Benchmark for Li2B10H10 (P6422)

Volume. Calculations give 9.54 Å³/atom with r²SCAN. Experiment gives 9.55 Å³/atom (7 K, diffraction).